First-principles data

At the hybrid DFT (HSE06) level, SnIn2STe2 in P3m1, trigonal (remark: without LO-TO splitting) shows a highest Γ-point phonon frequency of 186 1/cm. According to DFT-PBEsol, PbPd2Mn in Fm-3m, cubic (biaxially strained by +2.4% in the (001) plane, cell otherwise fixed) (remark: without LO-TO splitting) has a highest Γ-point phonon frequency of 144 1/cm. At the DFT-PBEsol level, Be2SSe in P-4m2, tetragonal (remark: without LO-TO splitting) shows a highest Γ-point phonon frequency of 633 1/cm. At the DFT-PBEsol level, Sc3AlN in Cmmm (remark: without LO-TO splitting) shows a highest Γ-point phonon frequency of 516 1/cm. At the DFT-PBEsol level, AlGeP in R3m, rhombohedral (remark: without LO-TO splitting) shows a highest Γ-point phonon frequency of 430 1/cm. According to DFT-PBEsol, Au2Ta in I4/mmm, tetragonal (remark: without LO-TO splitting) has a highest Γ-point phonon frequency of 151 1/cm. At the N12 level, MgHg3Te4 in P-4m2 (remark: without LO-TO splitting) shows a highest Γ-point phonon frequency of 246 1/cm. According to hybrid DFT (HSE06), beta-CuPd (at 4 GPa) (remark: without LO-TO splitting) has a highest Γ-point phonon frequency of 219 1/cm. At the DFT-PBEsol level, Pt3Zn2Al in Cmmm (remark: without LO-TO splitting) shows a highest Γ-point phonon frequency of 338 1/cm. At the DFT-PBEsol level, VNO in P2_1/c, monoclinic (remark: without LO-TO splitting) shows a highest Γ-point phonon frequency of 786 1/cm. At the PET-MAD-S 1.6 (machine-learned potential) level, GaV5 in Cmmm, orthorhombic (remark: without LO-TO splitting) shows a highest Γ-point phonon frequency of 311 1/cm. According to DFT-PBEsol, PbSnGe4S2Te4 in Cm, monoclinic (biaxially strained by +3% in the (001) plane, cell otherwise fixed) (remark: without LO-TO splitting) has a highest Γ-point phonon frequency of 200 1/cm. According to DFT (r2SCAN), tin disulfide (SnS2) in Fd-3m, cubic (uniaxial [001] strain of -3.6%) (remark: without LO-TO splitting) has a highest Γ-point phonon frequency of 326 1/cm. Measurements on unstrained SnS2 (P-3m1) find a highest zone-centre phonon of 339 cm⁻¹ (single crystal, room-temperature far-infrared reflectivity). According to DFT (LDA), GeC2O4 in C2/c, monoclinic (remark: without LO-TO splitting) has a highest Γ-point phonon frequency of 1695 1/cm. According to DFT-PBEsol, Hg3La2Sr in P4/mmm, tetragonal (remark: without LO-TO splitting) has a highest Γ-point phonon frequency of 107 1/cm. According to DFT (r2SCAN), Sn5Si7 in Cm, monoclinic (at 1.5 GPa) (remark: without LO-TO splitting) has a highest Γ-point phonon frequency of 489 1/cm. At the DFT (r2SCAN) level, AgAlSeS in P3m1, trigonal (remark: without LO-TO splitting) shows a highest Γ-point phonon frequency of 445 1/cm. According to DFT-PBEsol, KNa2Au3SbP in R3m (+0.8% biaxial strain in the (0001) plane) (remark: without LO-TO splitting) has a highest Γ-point phonon frequency of 330 1/cm. At the DFT (r2SCAN) level, Li2RbCsS2 in P4mm, tetragonal (remark: without LO-TO splitting) shows a highest Γ-point phonon frequency of 390 1/cm. At the SevenNet-0 (machine-learned potential) level, WVNb in P-3m1, trigonal (under +3.6% shear between [0001] and [1-100]) (remark: without LO-TO splitting) shows a highest Γ-point phonon frequency of 216 1/cm. At the DFT (r2SCAN) level, GaIrZrMg in F-43m, cubic (remark: without LO-TO splitting) shows a highest Γ-point phonon frequency of 313 1/cm. At the hybrid DFT (HSE06) level, NbTa2C2 in R-3m (on the lattice of NbV2C2) (remark: without LO-TO splitting) shows a highest Γ-point phonon frequency of 808 1/cm. According to SevenNet-l3i5+D3(BJ) (machine-learned potential), LaSeO3H in P2_1/m, monoclinic (remark: without LO-TO splitting) has a highest Γ-point phonon frequency of 1397 1/cm. According to r²SCAN+D3(BJ), Rn in P6_3/mmc, hexagonal (at 3 GPa) (remark: without LO-TO splitting) has a highest Γ-point phonon frequency of 69 1/cm. At the r²SCAN+D3(BJ) level, ScGeTe3 in P-31m (remark: without LO-TO splitting) shows a highest Γ-point phonon frequency of 299 1/cm. According to DFT-PBEsol, CaLaCu4 in Imm2 (remark: without LO-TO splitting) has a highest Γ-point phonon frequency of 199 1/cm. At the DFT-PBEsol level, Zn2OS in Cm, monoclinic (remark: without LO-TO splitting) shows a highest Γ-point phonon frequency of 480 1/cm. According to hybrid DFT (HSE06), AlRuTa2 in Immm, orthorhombic (remark: without LO-TO splitting) has a highest Γ-point phonon frequency of 306 1/cm. According to SOGGA, RhAgS2 in R-3m, rhombohedral (remark: without LO-TO splitting) has a highest Γ-point phonon frequency of 409 1/cm. According to MACE-MPA-0 (machine-learned potential), CsInCdBr6 in P312 (remark: without LO-TO splitting) has a highest Γ-point phonon frequency of 178 1/cm. At the DFT (r2SCAN) level, Al2GaBAs4 in R3m, rhombohedral (remark: without LO-TO splitting) shows a highest Γ-point phonon frequency of 642 1/cm. According to DFT-PBEsol, SnMn2S4 in Cmmm, orthorhombic (remark: without LO-TO splitting) has a highest Γ-point phonon frequency of 303 1/cm.